zinc silicon nitride (space group P-6m2, no. 187) / r2SCAN meta-GGA (remark: doubtful) / density of states within about 0.2 eV of the Fermi energy 0.061 states/eV per atom
K2Se3 (space group Cmc21), -2% biaxial strain in the (010) plane / DFT-LDA (remark: doubtful) / electron band mass 0.64 m0
AlGa5N6 (space group P-6m2) / GFN1-xTB (tight binding) (remark: doubtful: it relaxed to a cell whose proportions differ from the given one's by over 8%) / atomic volume 15.5 Å^3/atom
CaNa2ZrS4 (space group Pc) / SevenNet-l3i5 (machine-learned potential) / bulk elastic modulus 50 GPa
NaTiAs (space group P4/nmm, no. 129) / PET-OMat-S (machine-learned potential) / C44 21.15 GPa / ν (Hill average) 0.288 / polycrystalline longitudinal sound velocity 4.233 km/s / S-wave velocity of the polycrystalline material 2.311 km/s / Debye characteristic temperature from elastic data 276.4 K
Ba3HfTi2O9 (space group P4mm), -3.6% biaxial strain in the (001) plane, other dimensions held / DFT (PBE) / average distance from each atom to its closest neighbor 2.114 Å / shortest bond length from O to its first coordination sphere 1.867 Å / distance from O to its farthest first-shell neighbor 2.116 Å
Mo₂NbCN₂ (space group Pm, no. 6) / MACE-MPA-0 (machine-learned potential) / Hill shear modulus 61.21 GPa / Young's modulus (Voigt–Reuss–Hill average) 169.4 GPa
CSi₉ (space group R3m, no. 160) / DFT (PBE) / atomic volume 18.5 Å^3/atom
ordered GaTe₀.₇₅Se₀.₂₅ (space group P-3m1, no. 164), P-3m1 order with 17% unlike pairs / PET-MAD-S 1.6+D3(BJ) (machine-learned potential) / Hill shear modulus 17.54 GPa / Young's modulus (Voigt–Reuss–Hill average) 43.43 GPa / highest Γ-point phonon frequency of the simulation cell 297.7 cm^-1 / energy relative to the P3m1 ordering -0.103 meV atom⁻¹ / ν (Hill average) 0.238
tetragonal perovskite barium titanium oxide, +3% biaxial strain in the (100) plane, other dimensions held / DFT-LDA / electron band mass 0.59 m0; vs observed: BaTiO3 (P4mm): electron mass = 6.5 m_e (n-type)
CsHClF (space group Ima2, no. 46), -1.5% biaxial strain in the (010) plane / HSE06@PBE / calculated VBM–CBM gap 6.68 eV
matlockite PbFCl / DFT (PBEsol) / atomic volume 19.8 Å^3/atom; vs observed: volume = 20.40 Å³/atom (diffraction)
AgGaSeTe (space group P4/mmm, no. 123) / r2SCAN meta-GGA / atomic volume 22.7 Å^3/atom
VN (space group P-6m2), on the lattice of NbN / r2SCAN meta-GGA (remark: without LO-TO splitting) / highest optical phonon frequency at Γ 373 cm^-1
thallium hexafluoroarsenate (space group R-3, no. 148), on the lattice of KAsF6 / DFT-LDA / hole eff. mass (directional harmonic avg.) 3.735 m0
ordered In₀.₅Ga₀.₅P (space group P3m1, no. 156) / DFT-LDA / calculated smallest valence-to-conduction band gap at the same k-point 0.304 eV; vs observed: In0.5Ga0.5P (alloy, F-43m): band gap = 1.9 eV (298 K, direct, disordered, lattice-matched to GaAs, spectroscopic ellipsometry)
NaAgClBr (space group R3m) / DFT (PBEsol) / formation energy from the elements -1.07 eV atom⁻¹
rubidium bromide (space group Pm-3m, no. 221), +4.5% shear strain between [001] and [110] / HSE06@PBE / calculated VBM–CBM gap 5.66 eV; vs observed: unstrained RbBr (rocksalt, Fm-3m): band gap = 7.4 eV
ordered SnS₀.₅Se₀.₅ (space group Pmn2₁, no. 31) / DFT-LDA / calculated VBM–CBM gap 0.52 eV
cubic CsMnF3 (space group Pm-3m) / DFT (PBE) / largest atomic spin magnetic moment 4.402 μ_B / Hill shear modulus 30.52 GPa / Young's modulus (Voigt–Reuss–Hill average) 79.33 GPa / ν (Hill average) 0.299 / polycrystalline longitudinal sound velocity 4.639 km/s / S-wave velocity of the polycrystalline material 2.482 km/s; vs observed: ordered moment = 4.77 μB (for Mn, 10 K, neutron powder diffraction)
Rb₂MnSe₂ (space group Ibam, no. 72) / rVV10 / total magnetic moment per atom 1.00 μB per atom
SnHfO2S (space group P4/mmm) / HSE06@PBE / calculated smallest valence-to-conduction band gap at the same k-point 1.253 eV
Ge5Si3 (space group Cm), +3% biaxial strain in the (001) plane / DFT (PBEsol) / calculated VBM–CBM gap 0.00 eV
Y₂MnAlO₆ (space group P4/mmm, no. 123) / PET-OMat-S (machine-learned potential) (remark: without LO-TO splitting) / highest optical phonon frequency at Γ 770 cm^-1